| formula | space group | system | functional | remark | result | expt. |
|---|---|---|---|---|---|---|
| wurtzite-stannite HgCu2SiS4 | - | - | r²SCAN | - | net moment 0.0 μB/atom | - |
| Hf2ZrN | P63/mmc | - | GGA-PBEsol | - | logarithmic mean energy of the phonons that couple 6.3 meV; London penetration depth without defects 101 nm; coherence length without defects 5 nm; spread of the superconducting gap over the Fermi surface 75 %; product of λ and the phonons' mean square energy 419 meV² | - |
| ThCr2Si2-type Ni2KSe2 | - | double counting: fixed, kelvin: 600 | r2SCAN+DMFT at 600 K with a fixed double counting, paramagnetic | - | paramagnet's gap by DMFT 0.0 eV | Ni2KSe2 (I4/mmm): band gap = 0 eV (metallic, no gap) |
| OsLiF6 | R-3, no. 148 | wavelength: 193 | HSE06 with independent particles, at long wavelengths | - | long-wave refractive index by independent particles on HSE06's bands 1.60; long-wave birefringence by independent particles on HSE06's bands 0.004 | - |
| In2Mg3Se6 | R3, no. 146 | - | r2SCAN+rVV10 | - | density 4.23 g/cm³; energy above competing phases 39 meV/atom; cohesive energy 3.53 eV/atom | - |
| YCu4Zn8 | I4/mmm | (110) surface | r²SCAN | - | surface energy 1.4 J/m2 | - |
| (100) Nb5Ge surface | Cmmm, no. 65 | - | r²SCAN | - | work function 4.5 eV | - |
| OsYSi | Pnma, no. 62 | - | r²SCAN | - | density 9.51 g/cm³; energy above competing phases 30 meV/atom; cohesive energy 6.37 eV/atom; states at Fermi level 0.83 per eV per atom | - |
| cubic double perovskite RuGdBa2O6 | - | gap: HSE06 | an index that was given by hand | with an index that was given by hand | mask's difference in best focus between two pitches 6.8 nm; thickness for an optical density of 3 at 193 nm 159 nm; contrast of the mask's dense lines 99.8 %; film's refractive index n at 193 nm 1.35; film's extinction coefficient k at 193 nm 0.68 | - |
| Ni12Sc2P7 | P-6, no. 174 | - | GGA-PBEsol | - | shear modulus 75 GPa; Young's modulus 201 GPa | - |
| LaHgSn2 | P4/mmm | - | r²SCAN | - | net moment 0.0 μB/atom | - |
| (001) HfBa2S4 surface | I4/mmm, no. 139 | - | r2SCAN+rVV10 | - | ionization energy 4.7 eV | - |